When ordered Hg₀.₅Cd₀.₅Te (P4̄m2) (300 K) is calculated with r2SCAN+rVV10, the κ_lat (a axis) is 0.92 W m⁻¹ K⁻¹, the lattice thermal conductivity along the b axis is 0.92 W m⁻¹ K⁻¹ and the κ_L,c is 0.77 W m⁻¹ K⁻¹.
When CuSnSbS₄ (Imma) (300 K) is calculated with r2SCAN (remark: metallic, and in good metals electrons carry most of the heat; the lattice part leaves out scattering by electrons, so may be too high), the κ_lat (a axis) is 2.2 W m⁻¹ K⁻¹, the lattice thermal conductivity along the b axis is 2.0 W m⁻¹ K⁻¹ and the κ_L,c is 1.9 W m⁻¹ K⁻¹.
We ran r2SCAN on La2TeO6 (P212121) (at 300 K) and found that its lattice contribution to the thermal conductivity is 3.0 W m⁻¹ K⁻¹, its lattice thermal conductivity without isotope scattering is 3.0 W m⁻¹ K⁻¹, its lattice thermal conductivity κ_L for 100 nm grains is 2.0 W m⁻¹ K⁻¹, its phonon thermal diffusivity D_ph is 1.4 mm²/s, its heat capacity at constant volume (C_v) is 2.15 MJ/(m³ K) and its heat-capacity-weighted mean anharmonic linewidth relative to frequency (%) is 1.8.
When MgAuF₅ (P1̄) (300 K) is calculated with r2SCAN, the lattice contribution to the thermal conductivity is 4.4 W m⁻¹ K⁻¹, the lattice thermal conductivity without isotope scattering is 4.4 W m⁻¹ K⁻¹, the lattice thermal conductivity κ_L for 100 nm grains is 3.6 W m⁻¹ K⁻¹, the phonon thermal diffusivity D_ph is 1.7 mm²/s, the heat capacity at constant volume (C_v) is 2.50 MJ/(m³ K) and the heat-capacity-weighted mean anharmonic linewidth relative to frequency (%) is 3.7.
When Sr2ScGaO5 (Ima2) (at 300 K) is calculated with r2SCAN, the lattice contribution to the thermal conductivity is 3.1 W m⁻¹ K⁻¹, the lattice thermal conductivity without isotope scattering is 3.1 W m⁻¹ K⁻¹, the lattice thermal conductivity κ_L for 100 nm grains is 2.4 W m⁻¹ K⁻¹, the phonon thermal diffusivity D_ph is 1.3 mm²/s, the heat capacity at constant volume (C_v) is 2.37 MJ/(m³ K) and the heat-capacity-weighted mean anharmonic linewidth relative to frequency (%) is 3.3.
Experiment gives LiIO3 (P63) a thermal conductivity of 1.27 W/(m K) (in the basal plane, 298 K) and a thermal conductivity of 0.65 W/(m K) (α, single crystal, along c). We ran r2SCAN on LiIO₃ (P6₃) (300 K) and found that its κ_lat (a axis) is 2.2 W m⁻¹ K⁻¹, its lattice thermal conductivity along the b axis is 2.2 W m⁻¹ K⁻¹ and its κ_L,c is 2.5 W m⁻¹ K⁻¹.
When InTe (R3m) (600 K) is calculated with r2SCAN+rVV10, the lattice contribution to the thermal conductivity is 2.3 W m⁻¹ K⁻¹, the lattice thermal conductivity without isotope scattering is 2.3 W m⁻¹ K⁻¹, the lattice thermal conductivity κ_L for 100 nm grains is 1.5 W m⁻¹ K⁻¹, the phonon thermal diffusivity D_ph is 2.0 mm²/s, the heat capacity at constant volume (C_v) is 1.15 MJ/(m³ K) and the heat-capacity-weighted mean anharmonic linewidth relative to frequency (%) is 2.9.
When LaZn₂PN₄ (I4̄2m) (600 K) is calculated with r2SCAN, the κ_lat (a axis) is 4.5 W m⁻¹ K⁻¹, the lattice thermal conductivity along the b axis is 4.5 W m⁻¹ K⁻¹ and the κ_L,c is 3.2 W m⁻¹ K⁻¹.